formula & symmetry & case & experiment & theory & volume [Å³/atom] \\
\hline
AlTi2N & P63/mmc, hexagonal & -1% (0001) biaxial strain & - & DFT (PBEsol) & 13 \\
InN & - & -1.6% (0001) biaxial strain & unstrained InN (P63mc): volume = 15.39 Å³/atom (diffraction) & DFT (PBE) & 16 \\
Au & - & pressure: 4.5 GPa & Au (Fm-3m) at ambient pressure: volume = 16.88 Å³/atom (293 K, diffraction) & DFT (PBEsol) & 17 \\
MgCNi3 & Pm-3m & - & - & PET-OMat-S (machine-learned potential) & 11 \\
cubic ScN & - & - & volume = 11.39 Å³/atom (diffraction) & DFT (PBEsol) & 11 \\
GaN & - & -1.6% (11-20) biaxial strain & unstrained GaN (P63mc): volume = 11.52 Å³/atom (diffraction) & PET-OMat-S (machine-learned potential) & 11 \\
cubic NaO4Cl & F-43m & - & volume = 15.88 Å³/atom (diffraction) & DFT (r2SCAN) & 16 \\
ZrTiO4 & I-4m2 & - & - & PET-OMAD-S (machine-learned potential) & 13 \\
ordered AlP0.5Sb0.5 & P-4m2, tetragonal & - & - & DFT (LDA) & 24 \\
B2 ScRu & Pm-3m & - & volume = 16.43 Å³/atom (diffraction) & DFT (LDA) & 15 \\
A15 PbNb3 & Pm-3n, cubic & - & volume = 18.96 Å³/atom (diffraction) & PET-MAD-S 1.6 (machine-learned potential) & 19 \\
TiBr2 & Fm-3m, cubic & - & - & DFT (PBEsol) & 23 \\
Pt & - & - & volume = 15.09 Å³/atom (diffraction) & GFN1-xTB (tight binding) & 17 \\
TiN & - & pressure: 6 GPa & TiN (Fm-3m) at ambient pressure: volume = 9.51 Å³/atom (diffraction) & GFN1-xTB (tight binding) & 9 \\
Al3Ru2 & I4/mmm, tetragonal & - & - & MACE-MPA-0 (machine-learned potential) & 14 \\
Mg3BaS4 & Pm-3m, cubic & - & - & DFT (PBE) & 23 \\